LAK gives monoclinic V$_{2}$W$_{2}$Mo$_{3}$ (C2/m) a density of electronic states g(E) within roughly 0.2 eV on either side of the Fermi level of 0.471 states/eV per atom.

r2SCAN meta-GGA gives orthorhombic Hf$_{3}$WN$_{6}$ (Cmc2$_{1}$) a ρ of 11.00 g/cm3, an average nearest-neighbour interatomic distance of 1.972 Å, a lattice parameter a of 8.508 Å, a lattice parameter b of 10.81 Å, a unit-cell parameter c of 5.274 Å and a ⟨d⟩ from the Hf site to its 7 NNs of 2.276 Å.

Experimentally, Mg2GeO4 (Fd-3m) at ambient pressure has a volume of 10.01 Å³/atom (diffraction). GGA-PBEsol predicts that gamma-Mg$_{2}$GeO$_{4}$ (under 2.5 GPa) has a volume per atom of 10.0 Å3/atom.

r2SCAN meta-GGA predicts that trigonal In$_{2}$AgAu$_{3}$Sn$_{3}$ (P3m1) ([11$\bar{2}$0]–[0001] shear strain: +4.5%) (remark: doubtful) has a density of electronic states g(E) within roughly 0.2 eV on either side of the Fermi level of 0.295 states/eV per atom.

MACE-MPA-0 (machine-learned potential) gives tetragonal Hf$_{5}$RhCo$_{4}$ (P4/mmm) a volume per atom of 16.0 Å3/atom.

HSE06 hybrid DFT gives monoclinic TaCoIrAl$_{5}$ (P2) (atomic ordering with Pmm2 symmetry) a density of electronic states g(E) within roughly 0.4 eV on either side of the Fermi level of 0.354 states/eV per atom.

SevenNet-0 (machine-learned potential) gives tetragonal Sr$_{2}$Pd$_{3}$MgBi$_{4}$ (P$\bar{4}$m2) a lowest zone-centre optic mode frequency (negative when imaginary) of -32.51 cm^-1.

BEEF-vdW gives Na2HgSiS3Se (Cm) a CBM effective mass of 0.22 m₀.

As measured, MgCu2SnS4 (I-42m) has a band gap of 1.6 eV. WC gives stannite-type MgCu$_{2}$SnS$_{4}$ a computed band gap E$_{g}$ of 0.33 eV.

OFR2 gives rhombohedral CoPdO$_{3}$ (R3c) (R3 ordering, 100% unlike pairs) (remark: doubtful: it includes the strain energy of another functional's geometry) a ΔE relative to the R$\bar{3}$ configuration of 30.84 meV atom⁻¹.

PBEsol+D3(BJ) predicts that defect chalcopyrite HgGa$_{2}$Te$_{4}$ (I$\bar{4}$) has a volume per atom of 29.6 Å3/atom.

PBEsol+U predicts that cubic Gd$_{3}$FeIn (Pm$\bar{3}$m) (remark: doubtful) has a volume per atom of 26.2 Å3/atom.

r2SCAN-L gives monoclinic Zr$_{3}$Ir$_{2}$Si$_{4}$ (C2/m) a volume per atom of 16.5 Å3/atom.

PET-OMAD-S (machine-learned potential) gives hexagonal Ni$_{2}$Ge (P6$_{3}$/mmc) ([11$\bar{2}$0] axis strained uniaxially by -0.8%) a volume per atom of 11.4 Å3/atom.

GGA-PBEsol gives tetragonal TaSiP (P4/nmm) a density of electronic states g(E) within roughly 0.2 eV on either side of the Fermi level of 0.245 states/eV per atom, a modulus of rigidity (Hill average) of 112.6 GPa, a Young's modulus (Voigt–Reuss–Hill average) of 282.3 GPa, a C11 of 330.0 GPa, a C12 of 121.3 GPa and a C13 of 96.64 GPa.

PET-OMat-S (machine-learned potential) predicts that monoclinic Sn$_{6}$In$_{6}$P$_{2}$N (C2/m) (remark: without LO-TO splitting) has an ω$_{max}$(Γ) of 240 cm^-1.